Formula  Space group  Functional  Result  measured
Ag2Be5S6  P-4m2, #115  DFT-HSE06  average volume per atom 15.1 A^3/atom  -
Ti3Po2O10  C2/c  DFT-r2SCAN  B0 139 GPa  -
TeO2  P-421m  DFT-r2SCAN  average volume per atom 17.6 A^3/atom  TeO2 (P41212): volume 14.70 Å³/atom (diffraction)
LiGe3N4  Pbca  Meep, on r²SCAN+rVV10 with the gap of HSE06  polarization extinction ratio (PER) of the wire grid at 193 nm 34.5 dB; 193 nm transmittance as a wire-grid polarizer 21 %  -